DFT results

With GGA-PBEsol, we obtain for Ba2GeF8 [C2/m] a volume of 17 Å³ per atom.
With MACE-MPA-0 (machine-learned potential), we obtain for Zr$_4$RhCo$_3$ [P4/mmm, No. 123] a lowest optical phonon at the zone centre (negative if imaginary) of 45.92 cm⁻¹.
With AM05, we obtain for HfZrPd$_{12}$In$_2$ [I4/mmm, No. 139] a calculated band gap of 0.0 eV.
Calculations on GeGaSbSe [P3m1, No. 156] with PET-OMat-S+D3(BJ) (machine-learned potential) (remark: without LO-TO splitting) yield a top optical phonon of 284 cm⁻¹.
Calculations on Tl$_2$SeCl$_4$Br$_2$ [I4/mmm, No. 139] (biaxially strained by -3% in the (001) plane) with HSE yield a calculated smallest direct gap of 3.178 eV, an energy relative to the unstrained cell of 4.760 meV/atom and a mean in-plane stress, positive in tension of -0.869 GPa.
With r²SCAN, we obtain for CaLaSe$_2$ [P4/mmm, No. 123] (biaxially strained by +0.75% in the (001) plane) a calculated band gap of 0.0 eV.
With DFT-LDA, we obtain for Zr5WZn2 [I4/mmm] (-3% biaxial strain in the (110) plane) a density of states within about 0.2 eV of the Fermi level of 1.123 states/eV per atom.
With SG4, we obtain for Mg2GeO4 [I-42d] a volume of 12 Å³ per atom. Experimentally, Mg2GeO4 (Fd-3m) has a volume of 10.01 Å³/atom (diffraction).